How well do first-principles methods describe C4H11NO3S (P21/c)?

Volume. Calculations give 8.26 Å³/atom with r2SCAN+rVV10. In the lab it is 8.63 Å³/atom (180 K, diffraction).